First-principles data

- TaNb2N3 in Immm, at 3 GPa: PET-OMat-S (machine-learned potential) average volume per atom 10.9 Å³/atom
- Ba6Se4S in #12: PET-OMat-S (machine-learned potential) average volume per atom 39.6 Å³/atom
- YC in #63: DFT (LDA) electronic density of states near the Fermi level (within about 0.2 eV) 0.438 states/eV per atom, mean Fermi velocity ⟨v_F⟩ 4.799 10⁵ m/s
- Pd2Ag in I4/mmm: DFT (LDA) electronic density of states near the Fermi level (within about 0.2 eV) 1.155 states/eV per atom, mean Fermi velocity ⟨v_F⟩ 3.080 10⁵ m/s
- CuFeBi in #129: DFT (r2SCAN) stiffness matrix element C13 55.03 GPa, stiffness matrix element C33 78.11 GPa, stiffness matrix element C44 40.13 GPa, largest on-site spin moment 2.954 μ_B, orbital magnetic moment of the most magnetic element 0.098 μ_B, Poisson's ratio (Hill) 0.304
- In4SiGeS10 in P1: DFT (r2SCAN) formation energy from the elements -0.59 eV per atom
- La3Pd2Ge4 in #12, +1% strain applied along the [010] axis: DFT-PBEsol average volume per atom 22.5 Å³/atom
- ilmenite-type ZnSnO3 in R-3, -2% uniaxial strain along [0001]: rigid-ion Morse (force field) strain energy 2.876 meV per atom, stress along the uniaxial loading direction (positive for tension) -4.135 GPa
- MgZr3N in #221: MS1 formation energy from the elements -0.74 eV per atom
- Co5Ni7 in #12: DFT-PBEsol average volume per atom 10.4 Å³/atom
- C4H6O2S2 in #2: r2SCAN0 calculated band gap 4.79 eV
- Pt2Si in #225: vdW-DF3-opt1 average volume per atom 15.5 Å³/atom [measured: Pt2Si (I4/mmm): volume = 15.49 Å³/atom (diffraction)]